[HSE06@PBE] perovskite KMgF3 (Pm-3m), at 6 GPa: calculated smallest direct gap = 10.41 eV
[DFT (r2SCAN)] hexagonal Pt3Zr (P63/mmc): volume = 16 Å³/atom; vs measured: Pt3Zr (Pm-3m): volume 15.88 Å³/atom (diffraction)